With SevenNet-l3i5 (machine-learned potential), we obtain for NaLaSn₂O₆ (space group I4̄2m) a lowest q = 0 optical phonon frequency ν_opt (minus sign if imaginary) of -137.2 cm⁻¹.

Calculations on AgAl (space group Pmmn) with PBE yield a mean atomic volume of 17 Å³/atom. Measurements on AgAl (R-3m) find a volume of 17.18 Å³/atom (diffraction).

With PBEsol, we obtain for a two-dimensional (2D) nanosheet of SnO (tin monoxide) (+2% biaxial strain in its plane) an ionization energy of 5.4 eV.

With PET-OMAD-S (machine-learned potential), we obtain for Zr₄CN₃ (space group R3̄m) (+1.5% biaxial strain in the (10-10) plane) an elastic strain energy of 7.145 meV/atom and a ⟨σ∥⟩ (tension positive) of 6.304 GPa.

Calculations on TaWS₃Se (space group P3m1) with PBE+rVV10L yield a calculated electronic band gap of 0.0 eV.

With PBEsol, we obtain for Pb₃ZnSe₄ (space group P3m1) a mean atomic volume of 33 Å³/atom.

Calculations on WZ aluminum arsenide with PBE yield a single-crystal elastic constant C33 of 141.3 GPa, a single-crystal elastic constant C44 of 31.71 GPa, a Poisson's ratio (Voigt–Reuss–Hill average) of 0.259, a Vickers hardness (empirical model) of 5.827 GPa, a longitudinal sound speed in the polycrystalline material of 5.749 km/s and a polycrystalline shear wave velocity of 3.277 km/s. Experiment gives AlAs (F-43m) a longitudinal speed of sound of 5.7 km/s (approximate, derived from GaAs/AlAs superlattice line frequencies with elastic model, along growth axis, Raman folded acoustic phonons). Experiment gives AlAs (zincblende, F-43m) a Poisson's ratio of 0.3 and a Vickers hardness of 5 GPa.

Calculations on Al₃PAs₂ (space group P3m1) with HSE03 yield a calculated electronic band gap of 1.9 eV.